{"formula": "GaAlBP3", "sg": "P3m1", "case": "+1.5% biaxial strain in the (0001) plane", "xc": "DFT-PBEsol", "atomic volume [A^3/atom]": 18}
{"formula": "BaAg2F8", "sg": "I422", "xc": "DFT-PBEsol", "directionally averaged hole effective mass (harmonic mean) [mₑ]": 3.205}
{"formula": "RbSrCO3F", "sg": "No. 187", "case": "+2% (10-10) biaxial strain", "xc": "DFT-r2SCAN", "lattice constant c [Å]": 4.890, "calculated density [g cm⁻³]": 3.505, "mean nearest-neighbour (NN) spacing [Å]": 1.861, "shortest bond length from F to its first coordination sphere [Å]": 2.445, "d_max from F to its first coordination shell [Å]": 2.445, "ε_⊥ (normal to the (10-10) plane) [%]": -1.245, "observed": "unstrained RbSrCO3F (P-6m2): a = 5.3, c = 4.79 Å (293 K, diffraction)"}
{"formula": "Sr2CdBi2 intermetallic", "sg": "No. 36", "xc": "DFT (LDA)", "remark": "doubtful: it includes the strain energy of another functional's geometry", "enthalpy of formation [eV per atom]": -0.8}
{"formula": "Ti2Co intermetallic", "sg": "No. 139", "case": "8 GPa", "xc": "DFT-r2SCAN", "lowest q = 0 optical phonon frequency ν_opt (minus sign if imaginary) [cm^-1]": 225.1}
{"formula": "Ti2S4Br3Cl", "sg": "No. 1", "xc": "DFT (LDA)", "theoretical band gap E_g [eV]": 0.6}
{"formula": "Li2AuI", "sg": "Fm-3m", "xc": "rSCAN", "average electron effective mass [mₑ]": 0.17}
{"formula": "bismuth copper oxysulfide", "sg": "No. 129", "xc": "DFT-r2SCAN", "theoretical band gap E_g [eV]": 0.8, "observed": "band gap = 1.07 eV (approximate)"}